Calculated properties

[DFT-HSE06] Ga6As3P2Sb (space group Cm), +1% uniaxial strain along [001]: computed E_gap = 0.8 eV
[r²SCAN+rVV10] N-Nb2O5, +3% (100) biaxial strain, out-of-plane dimension fixed: strain energy = 28.65 meV atom⁻¹, mean in-plane stress (negative in compression) = 10.17 GPa
[M05] ZnSb2O6 (space group C2/m): computed Eg^dir = 3.672 eV [observed: ZnSb2O6 (P42/mnm): optical gap = 3.38 eV (the weak onset of a forbidden direct transition, at an unstated temperature, from a Tauc plot, on a single crystal)]
[DFT-HSE06] CrHg3 (space group I4/mmm) (remark: not the ground state): magnetization M = 0.0 μB/atom
[PBEsol+DMFT] Pd5Sn (space group C2/m), on the lattice of Au5Sn: max. long-lived d moment (PM state) = 0.036 Bohr magnetons, largest instantaneous d-shell moment m_inst = 0.669 Bohr magnetons, m*/m_band = 1.083
[r²SCAN+D3(BJ)] YInCl6 (space group C2/c): volume per atom = 28 Å³ per atom
[SevenNet-0 (machine-learned potential)] Zr5Te4 (space group I4/m), +0.8% biaxial strain in the (001) plane: volume per atom = 26 Å³ per atom [observed: unstrained Zr5Te4 (I4/m): volume = 24.74 Å³/atom (293 K, diffraction)]
[DFT-PBEsol] BaAgAl2 (space group R-3m): volume per atom = 26 Å³ per atom